Q: What does GGA-PBEsol give for silicon substituting for nitrogen (site 2 of 3) in rhombohedral YSc4N5 (#166) (substituted fraction x = 1/15)?
A: The energy of substitution is 6.22 eV.

Q: What does r²SCAN give for silver substituting for cadmium in trigonal ordered Cd0.125Zn0.875S (#156) (substituted fraction x = 1/4)?
A: The energy of substitution is 1.89 eV.

Q: What does GGA-PBEsol give for the (0001) surface plane of hexagonal Mn3Ge (#194) (6.2 Å thick film) (remark: doubtful)?
A: The work function is 4.65 eV.

Q: What does HSE06@PBE give for a 2D slab of In3Al2GaSe6?
A: The calculated band gap Eg is 2.76 eV.

Q: What does GGA-PBEsol give for the (10-10) surface of wurtzite ZnO (P63mc) (5.6 Å film)?
A: The E_vac − E_CBM is 4.60 eV.
When the (10-10) surface of ZnO (P63mc) is measured, the electron affinity is 4.6 eV (single crystal, (10-10) face, sputtered and annealed, extrapolated to time zero after annealing, ARUPS).

Task: estimate the GGA-PBE result for the (100) surface plane of orthorhombic ordered Ge0.5Si0.5O2 (#65) (15.3 Å thick film).
Answer: surface energy γ 1.01 J/m2

Q: What does GGA-PBEsol give for hcp copper?
A: The volume is 11.5 Å3/atom.
As measured, Cu (Fm-3m) has a volume of 11.49 Å³/atom (180 K, diffraction).

Q: What does r²SCAN give for trigonal SnSi2Ge3 (#156)?
A: The lattice parameter along the a axis is 4.052 Å and the lattice parameter c is 9.972 Å.

Q: What does r²SCAN give for a neutral niobium interstitial in stibiocolumbite (SbNbO4) (48-site supercell)?
A: The net spin magnetic moment per cell is 1 Bohr magnetons.

Q: What does SevenNet-0 (machine-learned potential) give for orthorhombic ordered Sn0.5Si0.5O2 (#20)?
A: The formation energy is -2.09 eV atom⁻¹.

Q: What does r²SCAN give for a 2D slab of ordered InTe0.5Se0.125S0.375 (remark: doubtful)?
A: The valence band maximum below the vacuum level is 5.36 eV.

Q: What does SCAN give for the (10-10) surface of wurtzite SiGe (P63mc) (13.6 Å film, hydrogen-capped)?
A: The valence band maximum below the vacuum level is 4.53 eV.

Q: What does r²SCAN give for VS2O8 (R3)?
A: The lattice parameter along the a axis is 8.233 Å and the lattice parameter c is 22.05 Å.

Task: estimate the GGA-PBEsol result for a neutral N vacancy in Nb3CN2 (P-6m2) (24-atom cell, from the pure elements).
Answer: formation energy E_f 4.14 eV

Task: estimate the GGA-PBE result for zinc substituting for lithium in tetragonal γ-lithium aluminum oxide (25% Zn doping).
Answer: calculated widest DOS gap near the Fermi level EF 3.108 eV and calculated HOMO-LUMO energy gap ΔEHL 0.000 eV

Task: estimate the GGA-PBE result for monoclinic MgBe2PN (#12) (remark: doubtful: it includes the strain energy of another functional's geometry).
Answer: energy of mixing ΔE_mix (reference states: MgBe2N2 and MgBe2P2, both in space group P-3m1) 226.8 meV per atom

Task: estimate the GGA-PBE result for a 2D slab of ordered Al0.5In0.25Ga0.25Se (remark: doubtful).
Answer: valence band maximum below the vacuum level 5.92 eV

Task: estimate the r²SCAN result for NaCl-type lanthanum antimonide.
Answer: lattice parameter along the a axis 6.561 Å
As measured, it has a = 6.49 Å (powder, X-ray diffraction).

Q: What does GGA-PBE give for tetragonal SrPdCdGa2 (#129) (remark: doubtful: it includes the strain energy of another functional's geometry)?
A: The formation energy is -0.52 eV atom⁻¹.

Q: What does LDA give for a 2D slab of orthorhombic lead selenide (#63) (2-layer slab)?
A: The E_vac − E_CBM is 3.76 eV.
Measurements on PbSe (Fm-3m) find an electron affinity of 4.2 eV.

Task: estimate the GGA-PBE result for monoclinic ordered Hf0.25Zr0.75SeS (#5) (remark: doubtful: it includes the strain energy of another functional's geometry).
Answer: energy of mixing ΔE_mix (reference states: HfZr3S8 and HfZr3Se8, both in space group C222) 16.30 meV per atom

Q: What does HSE06@PBE give for the (100) surface plane of monoclinic Mg5CdO6 (#12) (13.9 Å thick film)?
A: The E_vac − E_CBM is 3.06 eV.

Task: estimate the GGA-PBE result for beta-GaAlO3.
Answer: average electron effective mass 0.31 m₀

Q: What does GGA-PBEsol give for the (001) surface of LaLuO3 (Pnma) (5.8 Å film)?
A: The nearest-neighbor distance averaged over all atoms is 2.171 Å, the vertical distance between the film's topmost and bottommost nuclei is 4.460 Å and the closest atom–atom distance is 2.097 Å.

Task: estimate the GGA-PBEsol result for monoclinic ordered Sc0.75Al0.25N (#12).
Answer: closest atom–atom distance 2.120 Å

Task: estimate the rSCAN result for tetragonal silver thiogallate (remark: doubtful: it includes the strain energy of another functional's geometry).
Answer: formation energy -0.64 eV atom⁻¹
When AgGaS2 (I-42d) is measured, the formation enthalpy is -302.8 kJ/mol (298 K, EMF).

Task: estimate the SCAN result for a slab model of the (111) surface of rhodium metal (≈11 Å thick, Rh → Au substitution at the outermost Rh sites).
Answer: DOS within ~0.2 eV of EF 1.031 states/eV per atom

Q: What does GGA-PBE give for a 2D slab of HfSn3Se3S5?
A: The valence band maximum below the vacuum level is 6.18 eV.

Q: What does SCAN give for Na6HgSb (P-6m2)?
A: The DOS within ~0.4 eV of EF is 0.373 states/eV per atom.

Task: estimate the r2SCAN+D3(BJ) result for a 2D slab of monoclinic ordered Sb2S1.5Se1.5 (#10) (1L).
Answer: cleavage energy Ecl 0.29 J/m2

Q: What does HSE06@PBE give for a sheet of beta-GaS (P63/mmc) (3 layers)?
A: The valence band maximum below the vacuum level is 6.28 eV.
When GaS (P63/mmc) is measured, the ionisation energy is 6.5 eV.

Task: estimate the GGA-PBEsol result for neutral antisite magnesium on the zinc sublattice (site 3 of 3) in monoclinic ordered Mg0.4Zn0.6S (#8) (30-atom cell, chemical potentials of the pure elements).
Answer: formation energy E_f -1.18 eV